DFT results

Calculations on NaLiNi2F6 in R3 with r2SCAN+U yield a cell volume per atom of 10.9 Å³ per atom. As measured, Sr2Fe2O5 (Ima2) has a volume of 13.57 Å³/atom (diffraction). With r2SCAN+U, we obtain for Sr2Fe2O5 in Pbcm a cell volume per atom of 13.6 Å³ per atom. In the lab, KCdGeAs2 (P-1) shows a volume of 26.13 Å³/atom (173 K, diffraction). With r2SCAN+rVV10, we obtain for KCdGeAs2 in P-1 a cell volume per atom of 25.9 Å³ per atom. With r²SCAN, we obtain for Sc4Np4O11 in Pm a cell volume per atom of 13.6 Å³ per atom. With r²SCAN, we obtain for PmRhH6 in R-3m a cell volume per atom of 8.7 Å³ per atom. Calculations on TiPt2Zn2 in Cmmm with r²SCAN yield a cell volume per atom of 14.6 Å³ per atom. With r2SCAN+U+rVV10, we obtain for CsFe2AuBr8 in C2/m a cell volume per atom of 34.5 Å³ per atom. With r²SCAN, we obtain for Zn7In6 in R-3m a cell volume per atom of 20.6 Å³ per atom. Calculations on NaBiCdO4 in Imma with r²SCAN yield a cell volume per atom of 15.1 Å³ per atom. With r²SCAN, we obtain for La4Y3 in Immm a cell volume per atom of 36.5 Å³ per atom. With r2SCAN+rVV10, we obtain for C22H24CuN6O10 in P-1 a cell volume per atom of 9.4 Å³ per atom. Calculations on Sc12Co6Bi in Im-3 with r²SCAN yield a cell volume per atom of 19.2 Å³ per atom.